Calculated properties

AgAuSn$_{8}$ (space group C222, No. 21), under biaxial strain of -1% in the (100) plane; HSE06; calculated electronic band gap 0.00 eV
Au$_{2}$CdSiSeTe$_{3}$ (space group Cm, No. 8); PBEsol (remark: doubtful: the gap is so narrow that the bands may be crossed or inverted); calculated electronic band gap 0.12 eV
TaRh$_{2}$ (space group Cmcm, No. 63), under biaxial strain of -1.2% in the (010) plane; HISS; calculated electronic band gap 0.00 eV
rock-salt SrO (space group Fm-3m); TM; calculated electronic band gap 3.13 eV [measured: band gap = 5.77 eV]
ThOsH$_{6}$ (space group R-3m, No. 166), under an applied pressure of 6 GPa; HSE06 (remark: doubtful: the k-points may have missed a band edge, or a crossing of bands); calculated electronic band gap 3.20 eV
MoP$_{2}$ (space group C2/m, No. 12), +3% (001) biaxial strain, out-of-plane dimension fixed; HISS; calculated electronic band gap 0.00 eV [measured: unstrained MoP2 (orthorhombic Cmc21): band gap = 0 eV (metallic, no gap)]
NaK$_{2}$AgO$_{2}$ (space group I4/mmm, No. 139); HSE06; calculated electronic band gap 2.39 eV
ZrTiPd$_{2}$Si$_{4}$ (space group P4mm, No. 99); HSE06; calculated electronic band gap 0.00 eV
ZnY2O4 (space group Cmcm); HSE06; calculated electronic band gap 4.41 eV
RuRh$_{2}$Al$_{3}$ (space group P4/mmm, No. 123); r2SCAN; calculated electronic band gap 0.00 eV
Mg3CdSe4 (space group R-3m); LDA; calculated electronic band gap 0.79 eV
AlGaP$_{2}$O$_{8}$ (space group C2, No. 5); HSE06; calculated electronic band gap 6.93 eV
Nb$_{2}$MoAl (space group Ama2, No. 40), with the lattice vectors of W$_{2}$MoAl; HSE06; calculated electronic band gap 0.00 eV
Pb$_{4}$ZnS$_{3}$Se$_{2}$ (space group I4mm, No. 107), with the lattice vectors of Pb$_{4}$CdS$_{3}$Se$_{2}$; TASK; calculated electronic band gap 1.29 eV
Rb$_{2}$Ca$_{2}$SbBi (space group P4mm, No. 99), with the lattice vectors of K$_{2}$Ca$_{2}$SbBi; HISS+SOC; calculated electronic band gap 1.75 eV
BaSrBi$_{2}$O$_{2}$Se$_{3}$ (space group Cm, No. 8); LDA; calculated electronic band gap 1.25 eV